Computed values

compound & symmetry & system & method & remark & result & expt. \\
\hline
GaHBr & Immm & - & HSE06+BSE & - & lowest direct exciton binding energy 0.471 eV; energy of the lowest optically active exciton 2.417 eV & - \\
In$_{4}$AsPBi$_{2}$ & I$\bar{4}$ & - & DFT (r2SCAN) & - & mean atomic volume 32.3 A^3/atom & - \\
Nb$_{2}$CuCS$_{2}$ & P3m1 & biaxial ε$_{∥}$ = -0.5%, (11$\bar{2}$0) plane & r2SCAN+SOC & - & mean atomic volume 14.6 A^3/atom & - \\
Pb$_{3}$CdSeTe$_{3}$ & Amm2 & - & GFN1-xTB (tight binding) & doubtful: it relaxed to a cell whose proportions differ from the given one's by over 8%; without LO-TO splitting & ω$_{max}$(Γ) 163 1/cm & - \\
HgCdSTe & P3m1 & - & hybrid DFT (HSE06) & - & computed direct gap E$_{g}$,dir 0.350 eV & - \\
Ca$_{4}$TeO$_{3}$ & Pm$\bar{3}$m & - & hybrid DFT (HSE06) & - & computed band gap E$_{g}$ 3.52 eV & - \\
Zn5Sn3Se8 & R-3m & - & hybrid DFT (HSE06) & - & ΔH$_{f}$ -0.45 eV/atom & - \\
4H-stannic sulfide & P6$_{3}$mc & -1.2% uniaxial deformation along [11$\bar{2}$0] & HSEsol & - & computed band gap E$_{g}$ 1.99 eV & unstrained SnS2 (4-layer polytype, P63mc): band gap = 2.22 eV (optical absorption) \\
ZrVSn & I4/mmm & - & PET-MAD-S 1.6 (machine-learned potential) & - & lowest zone-center optical phonon frequency (negative if imaginary) 87.20 1/cm & - \\
LaPbSbO$_{6}$ & P312 & biaxial ε$_{∥}$ = -1%, (11$\bar{2}$0) plane & SOGGA11 & - & ⟨ε$_{∞}$⟩ 3.968; long-wavelength index of refraction (isotropic average) 1.992 & - \\
NbPtPd$_{4}$ & P2/m & - & rev-vdW-DF2 & - & mean atomic volume 15.4 A^3/atom & - \\
BaSrSeSO$_{8}$ & P3m1 & biaxial ε$_{∥}$ = -0.5%, (10$\bar{1}$0) plane & PET-OMAD-S (machine-learned potential) & - & strain energy per atom -0.697 meV per atom; mean biaxial stress (tension positive) -0.197 GPa & - \\
ordered Mg$_{0.25}$Cd$_{0.75}$Te & P$\bar{4}$m2 & - & hybrid DFT (HSE06) & - & density ρ 5.180 g/cm³; average nearest-neighbor distance 2.825 Å; lattice parameter a 4.628 Å; length of lattice vector c 13.05 Å; mean bond length between the Cd site and its 4 nearest neighbours 2.841 Å & - \\
Pb$_{2}$TiHfO$_{6}$ & P4mm & - & WC & - & computed band gap E$_{g}$ 1.69 eV & - \\
In$_{3}$Ga$_{5}$Se$_{5}$S$_{3}$ & P3m1 & biaxial ε$_{∥}$ = -0.75%, (0001) plane & B1WC & - & computed direct gap E$_{g}$,dir 1.766 eV & - \\
BeCdPo$_{2}$ & Pmn2$_{1}$ & - & DFT (r2SCAN) & without LO-TO splitting & ω$_{max}$(Γ) 434 1/cm & - \\
SnPb$_{2}$S$_{2}$I$_{2}$ & C2/m & - & hybrid DFT (HSE06) & - & mixing enthalpy with respect to C2/m Pb$_{3}$S$_{2}$I$_{2}$ and C2/m Sn$_{3}$S$_{2}$I$_{2}$ 10.31 meV per atom & - \\
ZrRhCoAl & F$\bar{4}$3m & - & hybrid DFT (HSE06) & not the ground state & ΔH$_{f}$ -0.96 eV/atom & - \\
Mo5NbRh2 & P-4m2 & - & HSE12+SOC & - & computed band gap E$_{g}$ 0.00 eV & - \\
Ga$_{3}$BP$_{4}$ & Cm & - & DFT (PBEsol) & - & empirical Vickers hardness estimate 9.556 GPa; polycrystalline P-wave velocity 6.698 km/s; shear sound speed (polycrystalline) 3.965 km/s; elastic-constant Debye temperature T$_{D}$ 501.4 K & - \\
NbPt & P4/mmm & - & DFT-LDA & - & lowest zone-center optical phonon frequency (negative if imaginary) 147.1 1/cm & - \\
InNiBi & F$\bar{4}$3m & - & DFT (PBEsol) & - & mean density of states in a window of roughly ±0.4 eV centred on E$_{F}$ 0.467 states/eV per atom; Γ-point frequency of the computational cell's topmost phonon branch 157.9 1/cm & - \\
AlNiP & P4/nmm & - & PET-OMat-S (machine-learned potential) & - & lowest zone-center optical phonon frequency (negative if imaginary) 92.23 1/cm & - \\
TiVW & P4/nmm & - & DFT (r2SCAN) & - & mean atomic volume 15.3 A^3/atom & - \\